Simulation summary

Within DFT-r2SCAN, AgMoO2(PO4) (space group P21/c) is found to have a net spin moment of 0.00 Bohr magnetons per atom.
a perovskite LaRhO3(121) slab was studied in r2SCAN+rVV10, where its VBM depth below vacuum equals 4.86 eV.
Manganese replacing indium in ZnInAsSe (space group R3m) was studied in r2SCAN+rVV10, against HSE06's band edges, where its defect acceptor level above the valence band edge equals 0.33 eV, its ionisation energy of the defect's deepest level with respect to the closer band edge equals 0.33 eV, its defect-related photoluminescence (PL) peak energy equals 0.51 eV and its defect capture barrier E_b (classical) equals 0.38 eV.
Within r2SCAN+rVV10, Ge2Te3 (space group C2/m) is found to have a computed isolated monolayer bandgap of 1.40 eV.
Within r2SCAN+rVV10, CaZn2As2 (space group P-3m1) is found to have a ρ of 5.19 g cm⁻³, an energy above the lowest-energy combination of other phases of -95 meV per atom and an energy of cohesion of 3.14 eV atom⁻¹. Experimentally, CaZn2As2 (P-3m1) has a density of 5.06 g/cm³ (CaAl2Si2 type, X-ray density, X-ray diffraction).
Within DFT-r2SCAN, CaRh6GeAs3 (space group P-6m2) is found to have a modulus of elasticity in shear of 71 GPa and a Young's modulus (Y) of 190 GPa.
S2I2O11 (space group P21/c) was studied in r2SCAN+rVV10, where its depth of the hole polaron level equals 2.47 eV and its self-trapping energy of the hole polaron equals 0.92 eV.
Zn32Ta15NbO72 (space group P3) was studied in DFT-r2SCAN, where its E_f equals -2.29 eV atom⁻¹.
Within DFT-r2SCAN, Sc2NbN (space group Immm) is found to have a ρ of 4.80 g cm⁻³, an energy above the lowest-energy combination of other phases of 205 meV per atom, an energy of cohesion of 5.72 eV atom⁻¹ and a density of states at the Fermi energy of 0.76 per eV per atom.
Within r2SCAN+rVV10, Mg3ZrCd4 (space group P4/mmm) is found to have a net spin moment of 0.00 Bohr magnetons per atom.
Within r2SCAN+rVV10, the (010) surface of HoB (space group Cmcm) is found to have a WF of 3.62 eV.
Within r2SCAN+rVV10, α-Ga2O3 is found to have a modulus of elasticity in shear of 106 GPa and a Young's modulus (Y) of 277 GPa. As measured, Ga2O3 (R-3c) has a Young's modulus of 283.4 GPa (film, (0001) face, nanoindentation). As measured, Ga2O3 (β, C2/m) has a shear modulus of 88 GPa (single crystal).
a CaCo2Si3(114) slab (space group I4/mmm) (NSP calculation) was studied in DFT-r2SCAN, where its surface energy γ equals 1.54 J/m^2.
a HgGa4Sb4Te(001) slab (space group Cm) was studied in r2SCAN+rVV10, where its surface energy γ equals 0.56 J/m^2.
CaRh2O4 (space group Pnma) (face: (1 0 0), rich: O) was studied in DFT-r2SCAN, where its minimum surface energy among (100) terminations at the O-rich end of the chemical potential range equals 1.19 J/m^2.
GaSiO3 (space group P-31m) was studied in a learned potential, on slabs that it relaxed and DFT didn't, where its Wulff-averaged surface energy from slabs optimized by a machine learning interatomic potential without DFT relaxation equals 1.40 J/m^2, its surface area share of the dominant form in the equilibrium morphology (slabs relaxed by ML potential, not DFT) equals 57 %, its equilibrium crystal shape (ECS) flatness (slabs relaxed by ML potential, not DFT) equals 1, its equilibrium morphology elongation (slabs optimised with an ML potential, not with DFT) equals 1.06 and its equilibrium morphology sphericity (slabs optimised by ML potential, not by DFT) equals 0.959.
An iron interstitial defect in Nb5Ge (space group Cmmm) was studied in DFT-r2SCAN, where its single-atom iron binding energy in the host equals -2.52 eV, its relaxation volume of one Fe interstitial equals 16.4 Å³ and its Fe-induced change in net cell magnetic moment (one atom added) equals 0.99 μB.
Within DFT-r2SCAN, AgV3O8 (space group P21/m) is found to have a modulus of elasticity in shear of 29 GPa and a Young's modulus (Y) of 75 GPa.
a La2FeGaO6(001) slab (space group P21/c) (slab: large) was studied in the study of adsorption in HSE06 (starting from r2SCAN's structures), where its OH adsorption energy (HSE06) equals 0.436 eV.
Within DFT-r2SCAN, a La4Ga3Ge(001) slab (space group Pmm2) (remark: on the first side of (001), C next to La, H to Ga and La) is found to have an E_a(CH4* dissociation, r2SCAN) of 0.91 eV, a r2SCAN CH4(g) dissociative chemisorption barrier of 0.766 eV, a r2SCAN energy of CH4 fragments coadsorbed on neighboring sites of 0.27 eV and a DFT-r2SCAN transition-state energy for bond cleavage in CH4 of 0.77 eV.
Within RPBE, the (010) surface of Sr7Sn3O2 (space group Cmmm) is found to have a N adsorption energy (RPBE) of 0.60 eV.
Within DFT-r2SCAN, K2SO3 (space group P-3m1) is found to have a V/N of 17.7 Å3/atom.
Within r2SCAN+rVV10, ferberite (FeWO4) (space group P2/c) is found to have a computed VBM–CBM gap of 0.31 eV.
Within r2SCAN+rVV10, ordered LaI1.5Cl1.5 (space group P-6) is found to have a V/N of 31.7 Å3/atom.